barium hafnium fluoride Ba3HfF10 in #47 / GGA-PBE (remark: doubtful) / effective mass of electrons 8.49 m₀
ordered Sn0.5Ge0.25Si0.25 in #115 / r²SCAN (remark: doubtful: the gap is so narrow that the bands may be inverted) / effective mass of electrons 0.02 m₀
zincblende cadmium selenide in #216 / LDA / effective mass of electrons 0.04 m₀; vs observed: CdSe (F-43m): electron mass 0.119 m_e (film, doped, 10.5 nm, 4.2 K, cyclotron resonance)
spinel Y2CdS4 in Fd-3m, +1% biaxial strain in the (001) plane, other dimensions held / r²SCAN+D3(BJ) / effective mass of electrons 0.26 m₀
ordered Mg0.75Zn0.25O in #44, uniaxial [100] strain of +2% / RPBE / effective mass of electrons 0.32 m₀
Sr2MgGe2O7 melilite / r²SCAN / effective mass of electrons 0.42 m₀
magnesium cadmium zinc oxide MgCdZnO3 in #8 / GGA-PBEsol / effective mass of electrons 0.18 m₀
ordered Sn0.5Ge0.5O2 in #13, biaxial ε∥ = -1%, (001) plane / SCAN / effective mass of electrons 0.19 m₀
α-gallium oxide in #167, uniaxial [0001] strain of +1% / AM05 / effective mass of electrons 0.23 m₀; vs observed: Ga2O3 (alpha (corundum, rhombohedral), R-3c): electron mass 0.297 m_e (film, in the basal plane, infrared ellipsometry)
ordered Sc0.5Al0.5N in #166, (11-20) in-plane biaxial strain of +2%, no out-of-plane cell relaxation / vdW-DF-cx (remark: doubtful) / effective mass of electrons 0.38 m₀
Ta2O5 (tantalum pentoxide) in #65, biaxial ε∥ = +1%, (100) plane / GLLB-SC (remark: doubtful) / effective mass of electrons 0.57 m₀
RbAu3Se2 in P-3m1, +3.6% biaxial strain in the (0001) plane / GGA-PBE / effective mass of electrons 0.30 m₀
FeHf2NbO8 in Cmm2 / GGA-PBEsol (remark: doubtful) / effective mass of electrons 1.79 m₀
SnSiO4 in Cc, +2.4% uniaxial strain along [010] / GGA-PBEsol / effective mass of electrons 0.56 m₀
hafnium zirconium titanium oxide HfZrTi2O8 in #6, uniaxial strain ∥ [010]: +1.5%, transverse dimensions constant / GGA-PBEsol / effective mass of electrons 1.32 m₀
silver copper nitride Ag3Cu3N2 in #115 / PBEsol+D3 (remark: doubtful) / effective mass of electrons 0.63 m₀
lead zirconium titanium sulfide Pb2ZrTiS6 in #38 / GGA-PBEsol / effective mass of electrons 0.45 m₀
Hf2ZrTiS8 in P-42m, at 5 GPa / LDA / effective mass of electrons 0.18 m₀
ordered Hf0.5Ti0.5O2 in #47, uniaxial [010] strain of +1.5% / r²SCAN (remark: doubtful) / effective mass of electrons 1.06 m₀
Ge2SnTiO6 in P4/mmm / GGA-PBE / effective mass of electrons 0.29 m₀
barium lanthanum niobium oxide Ba2LaNbO6 in #12, biaxial ε∥ = -1.5%, (010) plane / GGA-PBEsol / effective mass of electrons 0.77 m₀
cadmium tin oxide CdSnO2 in #99, pressure: 1.5 GPa / LDA (remark: doubtful: the gap is so narrow that the bands may be inverted) / effective mass of electrons 0.31 m₀
calcium zinc oxide Ca4ZnO5 in #139 / GGA-PBEsol / effective mass of electrons 0.45 m₀
CuAlSSe in Cc / GGA-PBE / effective mass of electrons 0.15 m₀
CuAsF4 in #166, using the CuSbF4 cell parameters / r²SCAN / effective mass of electrons 1.36 m₀
scandium gallium aluminum oxide Sc2GaAlO6 in #8, using the In2GaAlO6 cell parameters / GGA-PBEsol / effective mass of electrons 0.43 m₀
gallium aluminum nitride GaAl2N3 in #71 / GGA-PBEsol / effective mass of electrons 0.37 m₀
BaGeZr2O6 in #25 / AM05 / effective mass of electrons 1.07 m₀
MgZnSc4Se8 in F-43m, -1% biaxial strain in the (001) plane / GGA-PBEsol / effective mass of electrons 0.25 m₀
BP (boron phosphide) in #187, biaxial ε∥ = +1%, (0001) plane / LDA / effective mass of electrons 0.31 m₀; vs observed: unstrained BP (zincblende, F-43m): electron mass 0.67 m_e (300 K)
kochkarite (PbBi4Te7), uniaxial [11-20] strain of +2.4% / PBE+D3(BJ) (remark: doubtful: the gap is so narrow that the bands may be inverted) / effective mass of electrons 0.11 m₀; vs observed: PbBi4Te7 (P-3m1): electron mass 0.29 m_e (strongly degenerate n-type, plasma edge reflectivity)
SnGeS4 in I-4 / GGA-PBE / effective mass of electrons 0.37 m₀